Calculated properties

r2SCAN+U gives CuPtF6 (space group P-1) (remark: the magnetic order is undecided) a total magnetic moment per atom of 0.12 μB per atom.
r2SCAN, harmonic gives tetragonal ScCdIn2 (space group P4/mmm) a r2SCAN wavenumber of the lowest Γ-point optical phonon (negative when imaginary) of 84 cm⁻¹, a frequency of the top phonon branch at Γ at the r2SCAN level, ignoring LO-TO splitting of 204 cm⁻¹, a lowest cell-doubling phonon frequency (r2SCAN, negative if imaginary) of 54 cm⁻¹, a largest imaginary phonon frequency (r2SCAN, given as negative, 0 if none) of 0 cm⁻¹, a maximum phonon energy ħω_max (r²SCAN) of 217 cm⁻¹ and a centre of gravity of the r²SCAN vibrational density of states of 119 cm⁻¹.
GGA-PBEsol gives hexagonal YGa2 (space group P6/mmm) a mass per unit volume of 6.26 g/cm3, a decomposition energy ΔEd (compound minus competing phases) of -39 meV per atom and a DOS(EF) of 0.40 per eV per atom.
HSE predicts that monoclinic Cu2MgGeSeS3 (space group Cm) has a theoretical energy band gap of 1.80 eV.
r²SCAN gives calcium ferrite-type CaAl2O4 a lattice contribution to the thermal conductivity along a at 600 K (Boltzmann transport, r2SCAN functional) of 5.31 W/(m K), a b-axis lattice thermal conductivity at 600 K from the Boltzmann transport equation with r2SCAN of 10.53 W/(m K), a c-axis κ_lat at 600 K from first-principles Boltzmann transport (r²SCAN) of 4.94 W/(m K), a thermal-conductivity-weighted median phonon mean free path at 600 K from r2SCAN BTE calculations of 6.8 nm, a r2SCAN-BTE orientationally averaged lattice thermal conductivity at 600 K in the isotopically pure limit of 6.96 W/(m K) and a four-phonon contribution to the total scattering rate of heat-carrying phonons at 600 K (BTE, r2SCAN) of 7.3 %.
HSE predicts that orthorhombic MgZn2Te3 (space group Cmc21) has a theoretical energy band gap of 2.68 eV.
r²SCAN gives the (20-21) D019 Mn3Ga surface a work function φ of 4.27 eV.
r²SCAN predicts that tetragonal La2InGe2 (space group P4/mbm) has a r2SCAN resistivity of a square wire of width 8 nm at 300 K, including any spin-orbit correction of 49.3 μΩ·cm, a Drude relaxation time at 300 K (r2SCAN, with any spin-orbit correction) of 7.8 fs, a Ziman resistivity ρe-ph at T = 77 K (r²SCAN plus SOC correction, if any) of 12.52 μΩ·cm, an unscreened free-carrier plasma energy (r2SCAN meta-GGA, any SOC correction included) of 3.17 eV, a phonon-limited (1/ρ)(dρ/dT) at T = 300 K of 0.347 % per K and a resistivity along the most resistive direction divided by that along the least resistive (r²SCAN, any spin-orbit correction included) of 2.44.
In the lab, Sm2O2Se (P-3m1) shows a volume of 18.36 Å³/atom (diffraction). HSE06+D3 predicts that trigonal Sm2O2Se (space group P-3m1) has a cell volume per atom of 17.9 A^3/atom.
DD-r2SCANH with spin-orbit coupling gives tetragonal ordered Mg0.5Hg0.5S (space group P-4m2) a theoretical energy band gap of 2.51 eV.
r²SCAN predicts that monoclinic InWO4 (space group P2/c) has a product of bulk resistivity and electron mean free path of 45.4 10⁻¹⁶ Ω m², a best-axis ρλ product of 28.5 10⁻¹⁶ Ω m², a ρλ along the worst axis of 336.0 10⁻¹⁶ Ω m² and a current spin polarization (I_maj − I_min)/(I_maj + I_min) of 0.00 %.
Experiment gives SnTe (rock salt, Fm-3m) a refractive index of 6.5 (300 K). r2SCAN+rVV10 with independent particles and HSE06's gap, at long wavelengths gives orthorhombic tin telluride (SnTe) (space group Pnma) (gap: HSE06, wavelength: 589, thickness: 500) a long-wavelength refractive index (IPA) of 4.424 and a long-wavelength birefringence in the independent-particle approximation of 0.562.
r2SCAN+U gives a (111)-oriented surface of orthorhombic nickel selenate (NiSeO4) (space group Cmcm) a γ_surf of 0.67 J/m2.
r²SCAN predicts that the (110) surface of B2 CoGa (space group Pm-3m) has a γ_surf of 1.60 J/m2.
r²SCAN gives orthorhombic In5As3S3 (space group Pmm2) a r2SCAN-BTE phonon thermal conductivity at 300 K, maximised over all directions of 7.42 W/(m K) and a relative increase in r²SCAN κ_lat at T = 300 K on removing phonon-isotope scattering of 0.21 %.
r²SCAN predicts that Mg4TeSe2S (space group I-42m) has a cell volume per atom of 27.0 A^3/atom.